Simulation summary

When Y4TiF16 (P-1) is calculated with r2SCAN+rVV10, the volume per atom is 13 Å3/atom. We ran r2SCAN+rVV10 on Pd12Ag6Hg14Cd15S10 (P-4m2) and found that its heat of formation is -0.4 eV per atom. We ran r2SCAN on BaYCu2O5 (P4/mmm) and found that its net magnetic moment μ is 0.0 μB per atom. When Be2AlNbN4 (I-42m) is calculated with r2SCAN+rVV10, the G-modulus is 95 GPa and the Young's modulus is 245 GPa. When Mo2O3 (Pbcn) (element: Mo) is calculated with PBEsol+U+V (U and V by linear response), the largest magnetic moment on any atom calculated with PBEsol+U+V is 1.68 Bohr magnetons. We ran r2SCAN on Sr3LaFe4Zn4As8 (P4mm) and found that its calculated band gap Eg is 0.0 eV. When Rb3LuNb2O8 (P-3m1) is calculated with G0W0 with the Bethe-Salpeter equation (from r2SCAN), the calculated optical gap E_opt from G_0W_0 plus the Bethe-Salpeter equation is 5.27 eV, the lowest zero-momentum exciton energy EX (G0W0/BSE) is 5.37 eV and the calculated binding energy of the exciton associated with the optical gap is 1.60 eV. We ran r2SCAN on γ-Si3N4 (Fd-3m) and found that its volume per atom is 8 Å3/atom. Experiment gives Si3N4 (P63/m) a volume of 10.40 Å³/atom (295 K, diffraction). When troilite FeS is calculated with HSE06, the calculated band gap Eg is 2.3 eV. In the lab, FeS (P-62c) shows a band gap of 0.1 eV (p-type). When the (210) face of MoMn4C2 (P21) is calculated with r2SCAN, the surface energy per unit area is 2.0 J/m^2. When BaBi2O6 (Pmma) is calculated with r2SCANh, the volume per atom is 16 Å3/atom. When Mg2O (P-3m1) is calculated with r2SCAN, the density is 2.67 g cm⁻³, the formation energy ΔEcp relative to the most competing phases is 29 meV per atom, the E_coh per atom is 4.04 eV per atom and the density of states at the Fermi energy is 0.12 per eV per atom. We ran r2SCAN on CaAgTe2 (C2/m) and found that its heat of formation is -0.9 eV per atom. When Cu3Ga2Sb3 (P1) is calculated with r2SCAN+rVV10, the heat of formation is 0.1 eV per atom. When InSbTe2 (R-3m) (start: HSE06) is calculated with G₀W₀@HSE06 with spin-orbit coupling, the G0W0 class margin is 0.48 eV, the E_inv (G0W0, negative for inverted bands) is 0.48 eV and the lasting inversion energy from one-shot GW is 0.48 eV. When CuTi2MoO6 (P-1) is calculated with r2SCAN+U, the heat of formation is -2.5 eV per atom. We ran r2SCAN on ReRuIr2 (P-6m2) and found that its G-modulus is 204 GPa and its Young's modulus is 518 GPa. When Pd2O(SO4) (I41/a) is calculated with r2SCAN+rVV10, the density is 5.66 g cm⁻³, the formation energy ΔEcp relative to the most competing phases is 23 meV per atom and the E_coh per atom is 4.23 eV per atom. We ran r2SCAN+U on Ca4TiO5 (C2/m) and found that its density is 3.66 g cm⁻³ and its formation energy ΔEcp relative to the most competing phases is 62 meV per atom. When the (11-23) face of MnFe3Si4 (R3) is calculated with r2SCAN, the surface energy per unit area is 2.0 J/m^2. We ran r2SCAN+rVV10 on the (001) face of Ag3CuTeS (P21/m) and found that its surface energy per unit area is 0.4 J/m^2. When Gd2Mo2O7 (I41/a) is calculated with r2SCAN+U, the volume per atom is 13 Å3/atom. When La2FeNiSi2 (P4/nmm) is calculated with r2SCAN, the net magnetic moment μ is 0.0 μB per atom. We ran r2SCAN on MnNiSi2 (P21) and found that its density is 6.26 g cm⁻³, its formation energy ΔEcp relative to the most competing phases is 29 meV per atom, its E_coh per atom is 4.69 eV per atom and its density of states at the Fermi energy is 0.18 per eV per atom. When YTa3N6 (P212121) is calculated with r2SCAN, the density is 9.70 g cm⁻³, the formation energy ΔEcp relative to the most competing phases is 14 meV per atom and the E_coh per atom is 7.09 eV per atom. We ran r2SCAN+rVV10 on NbMoMn3P5 (Pnma) and found that its largest site-resolved magnetic moment is 2.84 Bohr magnetons, its saturation magnetisation μ_0M_s is 0.00 T, its magnitude of the spin polarization at the Fermi level is 0.00 % and its energy by which FM order is favored over the best competing order is -44 meV per magnetic atom. When CaAl2F8 (P21/m) is calculated with HSE06, the K_HSE06 is 25 GPa, the G_HSE06 is 38 GPa and the modulus of elasticity (HSE06) is 76 GPa. When LaYTa2O8 (C2) is calculated with r2SCAN, the bulk modulus is 150 GPa. We ran r2SCAN+U on Cr2O5 (Pmmn) and found that its heat of formation is -1.7 eV per atom. We ran r2SCAN on MnCoAl2 (R-3m) and found that its heat of formation is -0.2 eV per atom. When ZnNiSb2S5 (P2/c) is calculated with r2SCAN+rVV10, the density is 4.27 g cm⁻³, the formation energy ΔEcp relative to the most competing phases is 147 meV per atom and the E_coh per atom is 3.42 eV per atom. When CaFeO(AsO4) (P212121) is calculated with r2SCAN+U, the density is 4.15 g cm⁻³ and the formation energy ΔEcp relative to the most competing phases is 49 meV per atom.